DFT results

AtCl3 (space group Cmc21), O substituting for Cl (site 3 of 3), 1 in 24; r2SCAN+D3(BJ); total spin moment per cell 1.001 Bohr magnetons; largest atomic spin magnetic moment 0.389 Bohr magnetons
Cr3Si-type V3Pt, Sb_Pt defect, 1 of 8 replaced; DFT-HSE06; DOS near E_F (about ±0.4 eV) 0.633 states/eV per atom
Ag4SnSiS2Te4 (space group Cm, monoclinic); r2SCAN+D3(BJ) (remark: doubtful: it includes the strain energy of another functional's geometry); ΔH_f -0.17 eV atom⁻¹
perovskite CaSnO3, (100) slab, 5.7 Å thin film; DFT-HSE06; theoretical bandgap energy 3.55 eV; vs measured: bulk CaSnO3 (perovskite, Pnma): optical gap 4.44 eV
Sr2Ag2NiO2Se2 (space group I4/mmm, tetragonal), (100) slab, 5.9 Å thin film; DFT-HSE06; IP 3.88 eV
ordered Ga0.75Al0.25N (space group R3m, rhombohedral), (11-20) slab, 6.3 Å thin film; HSEsol+SOC; theoretical bandgap energy 2.99 eV; vs measured: Ga0.75Al0.25N (alloy, P63mc): band gap 3.95 eV (film, 106 nm, 300 K, spectroscopic ellipsometry)
CdSiP2 chalcopyrite, Sb_Si defect, 1 of 8 replaced; PET-OMat-S (machine-learned potential); substitution energy 1.76 eV
CdHgSSe (space group P3m1, trigonal), Al_Hg defect (next to 1 S and 3 Se), Al doping level: 25%; DFT-r2SCAN; a-axis lattice constant 4.266 Å; lattice constant c 13.73 Å; average nearest-neighbor distance at the 4-coordinate dopant site 2.481 Å; relative variation of the volume per atom -1.397 %
Ti4CO3 (space group Pm-3m, cubic); DFT-r2SCAN; bulk elastic modulus 248 GPa
Ba2Au (space group I4/mmm), Sr substituting for Ba, 1 in 18; DFT-r2SCAN; DOS near E_F (about ±0.4 eV) 0.880 states/eV per atom
BaPd4SnP2 (space group P4/mmm, tetragonal), neutral Pd_Sn defect, vs. pure elements, 32 atoms/cell; optB88-vdW (remark: doubtful: it includes the strain energy of another functional's geometry); defect formation enthalpy ΔH_f 1.07 eV
AgSn2Bi (space group Cmcm, orthorhombic), (001) slab, 12.8 Å thin film; DFT (LDA); workfunction 4.37 eV
Hf2NiZnN (space group P4/nmm), (100) surface, 10.2 Å film; DFT-r2SCAN; E_surf 1.76 J/m^2
Ta9Re2Si16 (space group P1, triclinic), two widely spaced dopants; DFT-HSE06; DOS near E_F (about ±0.4 eV) 0.300 states/eV per atom
ReO3 (space group P6/mmm, hexagonal), (10-10) slab, 15.4 Å thin film; vdW-DF-cx; DOS near E_F (about ±0.2 eV) 0.247 states/eV per atom
WCo (space group R-3m, rhombohedral), (11-20) slab, 5.4 Å thin film; PBEsol+SOC; DOS near E_F (about ±0.2 eV) 1.352 states/eV per atom; largest atomic spin magnetic moment 0.819 Bohr magnetons; maximum on-site orbital magnetic moment (absolute value) 0.056 Bohr magnetons
Y2SiSe (space group I4_1/amd, tetragonal), (001) slab, 8.6 Å thin film; DFT-HSE06; DOS near E_F (about ±0.2 eV) 0.073 states/eV per atom
La3Pt2NiIn3 (space group P-62m, hexagonal), (10-10) slab, 6.6 Å thin film; DFT (LDA); DOS near E_F (about ±0.2 eV) 0.850 states/eV per atom
VPtSe3Te (space group Pm, monoclinic), atomically thin sheet, layer number N = 1; optB86b-vdW; total magnetic moment per atom 0.16 μB/atom
LaY3As4 (space group Cmmm), neutral La interstitial, 32-atom cell; DFT (LDA); DOS near E_F (about ±0.4 eV) 0.237 states/eV per atom
Zr8CN7 (space group P4/mmm, tetragonal), neutral V_N defect (site 4 of 4), vs. pure elements, 32 atoms/cell; DFT-PBEsol; defect formation enthalpy ΔH_f 3.36 eV
Sc2RuSn, film, in (110) orientation,, approximately 9 Å thick, indexed in the unit cell of the ordered structure; DFT-PBEsol; DOS near E_F (about ±0.2 eV) 0.841 states/eV per atom
Ba3CaRh2O9 (space group P-3m1, trigonal), C_O defect (next to 1 Rh), 1 of 18 replaced; r2SCAN+rVV10 (remark: doubtful: it includes the strain energy of another functional's geometry); substitution energy 5.64 eV
Ba2ScZrO6 (space group Fm-3m, cubic), Mo_Zr defect, 1 of 4 replaced; DFT-r2SCAN (remark: doubtful); substitution energy -0.31 eV
Zr2PtPdGa2 (space group P-6m2, hexagonal); DFT-HSE06 (remark: doubtful: it includes the strain energy of another functional's geometry); ΔH_f -0.95 eV atom⁻¹
Ca2Rh (space group I4/mcm, tetragonal), (101) slab, 11.5 Å thin film; r2SCAN+SOC (remark: doubtful: it includes the strain energy of another functional's geometry); E_surf 0.74 J/m^2
InAl3P3As (space group Pm, monoclinic); DFT-HSE06; average nearest-neighbor distance around Al (CN = 4) 2.406 Å
NaLiTe (space group P4/nmm, tetragonal), (100) slab, 9.0 Å thin film; sX-LDA (remark: doubtful: it includes the strain energy of another functional's geometry); E_surf 0.44 J/m^2
TaNb5W2 (space group I4/mmm), (100) surface, 9.1 Å film; PET-MAD-S 1.6 (machine-learned potential); E_surf 2.53 J/m^2
ScFe2Pt9 (space group P4/mmm, tetragonal), neutral V_Pt defect (site 3 of 4), 24-site supercell; DFT-r2SCAN (remark: not the ground state); DOS near E_F (about ±0.4 eV) 0.671 states/eV per atom; spin polarization near the Fermi level -7.20 %; total spin moment per cell 18.97 Bohr magnetons; largest atomic spin magnetic moment 3.614 Bohr magnetons
rhombohedral Bi2Te3, atomically thin sheet, layer number N = 1; DFT (LDA); IP 5.54 eV; vs measured: Bi2Te3 (R-3m): ionisation energy 5.3 eV (photoemission threshold)
RbLiCl2 (space group Cmcm), (100) surface, 10.2 Å film; HLE16; CBM depth below vacuum 1.60 eV